First-principles data

Calculations on Na₂AuH₅ (I4mm) with PBEsol+SOC yield a reciprocal of the direction-averaged inverse hole effective mass of 0.573 m0.

Calculations on cadmium diarsenide (CdAs₂) (I4₁22) (uniaxial strain ∥ [110]: -1.6%) with DFT (PBEsol) yield a minimum optical phonon frequency ω_min at the Γ point (imaginary modes negative) of 49.43 1/cm, an orientation-averaged phonon thermal conductivity at 300 K of 3.037 W/m·K, a basal-plane (⊥ c) lattice thermal conductivity at T = 300 K of 2.212 W/m·K, a lattice thermal conductivity κ_L along c at 300 K of 4.687 W/m·K and an orientation-averaged phonon thermal conductivity at 300 K for isotopically pure material of 3.054 W/m·K.

Calculations on Nb₂Pd (Fmmm) with r2SCAN meta-GGA (remark: without LO-TO splitting) yield a highest-frequency Γ mode without LO–TO splitting of 230 1/cm.

Calculations on Ba₂ScTaO₆ (C2/m) with r2SCAN meta-GGA yield a V/N of 14 Å^3/atom.

Calculations on Pt₂Al (Cmc2₁) with MACE-MPA-0 (machine-learned potential) yield a formation energy of -0.7 eV/atom. Measurements on Pt2Al (Pmma) find a formation enthalpy of -264 kJ/mol (quoted from the de Boer 1988 and Pretorius 1991 compilations).

Calculations on SrZrN₂ (P4/nmm) with PET-OMat-S (machine-learned potential) yield a V/N of 17 Å^3/atom.

With DFT-LDA, we obtain for CaPtBi₂ (P6̄m2) a density of states N(E) averaged over approximately E_F ± 0.4 eV of 0.546 states/eV per atom.

With SOGGA11, we obtain for zircon-type gadolinium arsenate a max. atomic spin moment m_s of 6.783 μB.

With DFT (PBEsol), we obtain for Mo₃Cu (P2/m) a V/N of 15 Å^3/atom.

With RPA@r²SCAN, we obtain for Ti4B3C (Cm) a formation energy of -0.8 eV/atom.

With DFT (PBEsol), we obtain for ScLaPt₂Al₂ (P3̄m1) an incompressibility of 104 GPa.

Calculations on Sr₂Au₂Zn₃Si₃ (C2) with DFT (PBEsol) yield an avg. distance from Zn to its 4 NNs of 2.554 angstrom and an avg. distance from Si to its 4 NNs of 2.527 angstrom.

Calculations on TaVPt6 (Cmmm) (+2.4% biaxial strain in the (001) plane, other dimensions held) with HSE12s yield a net magnetization of 0.2 μB/atom.

With r2SCAN meta-GGA, we obtain for Al₄PAsSb₂ (I4̄2m) a crystal density of 3.745 g/cc, an average distance from each atom to its closest neighbor of 2.485 angstrom, a cell length a of 5.870 angstrom, a c of 11.77 angstrom and an avg. distance from Al to its 4 NNs of 2.547 angstrom.

With r2SCAN meta-GGA, we obtain for lithium niobate (LiNbO₃) (P1̄) a V/N of 12 Å^3/atom. In the lab, LiNbO3 (R3c) shows a volume of 10.62 Å³/atom (293 K, diffraction).

With PBEsol+SOC, we obtain for CaSrAgGa (F4̄3m) a density of states N(E) averaged over approximately E_F ± 0.2 eV of 0.750 states/eV per atom and an average v_F of 4.990 10⁵ m/s.